First-principles data

Within GGA-PBEsol, In6WO12 (space group R-3) (+1.5% biaxial strain in the (0001) plane) is found to have a cell volume per atom of 12.5 Å³ per atom. In experiments on unstrained In6WO12 (R-3), the volume is 12.19 Å³/atom (diffraction).

P1 W1 (space group I41md) was studied in PET-MAD-S 1.6 (machine-learned potential), where its cell volume per atom equals 14.4 Å³ per atom. In the lab, P1 W1 (Pnma) shows a volume of 14.39 Å³/atom (diffraction).